intermetallic Mg2Au3In (space group #123) by DFT (r2SCAN) → average volume of magnesium atoms by Bader partitioning 5.6 Å^3, average volume of gold atoms by Bader partitioning 27.0 Å^3, average volume of indium atoms by Bader partitioning 18.3 Å^3
Ga2CdI2Br2 (space group #12) by r2SCAN+rVV10 → effective mass of holes in the b direction 0.64 mₑ, c-axis hole effective mass 0.71 mₑ, mh* normal to the bc plane 1.9 mₑ
Y8CN3S3 (space group #166) by DFT (r2SCAN) → bulk modulus K 112 GPa
Sr2Au3Al4Sb (space group P-4m2) by DFT (r2SCAN) → plasma frequency 4.22 eV, Fermi-surface rms average of vF 6.14 ×10⁵ m/s, ρλ 18.2 ×10⁻¹⁶ Ω m², lowest plasma frequency ωp 2.47 eV, Drude plasma energy (maximum over directions) 4.86 eV, electrical resistivity times electron mean free path (ρ·λ) for transport along the best axis 13.9 ×10⁻¹⁶ Ω m²
VNbSi2As2 (space group #99) by DFT (r2SCAN) → C11 308 GPa, C12 87.4 GPa, C13 76.2 GPa, C33 326 GPa, C44 91.9 GPa, C66 149 GPa
intermetallic Nb8Zn (space group #139) by DFT (r2SCAN) → plasma frequency 4.93 eV, Fermi-surface rms average of vF 4.13 ×10⁵ m/s, ρλ 8.89 ×10⁻¹⁶ Ω m², lowest plasma frequency ωp 3.87 eV, Drude plasma energy (maximum over directions) 6.56 eV, electrical resistivity times electron mean free path (ρ·λ) for transport along the best axis 5.02 ×10⁻¹⁶ Ω m²
Ti3NbMn4 (space group Pmmm) by DFT (r2SCAN) → Js 0.26 T, electron spin polarisation at εF -69 %
intermetallic CuZn2 (space group #63) by DFT (r2SCAN) → G 50.7 GPa, Young's modulus 133 GPa, ν 0.32, density 8.34 g/cm^3, bulk modulus (K) 121 GPa, universal anisotropy index A^U 0.33 [measured: CuZn2 (danbaite, cubic): density = 7.36 g/cm³ (calculated from cell, X-ray)]
AgAuBr2Cl2 (space group C2/c) by r2SCAN+rVV10 shifted to the HSE06 gap → index of refraction along b at a wavelength of 589 nm 2.74, refractive index along the c axis at 589 nm 3.20, refractive index n at 589 nm for polarisation normal to (100) 3.37
RbAg2YCl6 (rubidium silver yttrium chloride) (space group #146) by r2SCAN+rVV10 → ΔHf -1.8 eV per atom
NaUF5 (sodium uranium fluoride) (space group #14) by r2SCAN+U → computed Eg^dir 2.19 eV, computed Eg (with SOC) 2.06 eV
intermetallic Sc4Pt5Al (space group #123) by DFT (r2SCAN) → average volume of scandium atoms by Bader partitioning 9.9 Å^3, average volume of platinum atoms by Bader partitioning 24.9 Å^3, average volume of aluminum atoms by Bader partitioning 6.2 Å^3
CsEuBr3 (cesium europium tribromide) (space group #62) by hybrid DFT (HSE06) → computed Eg^dir 3.32 eV [measured: optical gap = 2.9 eV (powder, diffuse reflectance)]
MnInTaO6 (manganese indium tantalum oxide) (space group #102) by hybrid DFT (HSE06) → computed Eg^dir 2.80 eV, computed Eg (with SOC) 2.80 eV
intermetallic LaSc3Au2 (space group #26) by DFT (r2SCAN) → C44 16.2 GPa, C55 26.0 GPa, C66 40.3 GPa
Sc2IrAuC (scandium iridium gold carbide) (space group #123) by DFT (r2SCAN) → reflectance (λ = 450 nm) 38 %, reflectance (λ = 550 nm) 47 %, reflectance (λ = 633 nm) 48 %, reflectance (λ = 650 nm) 48 %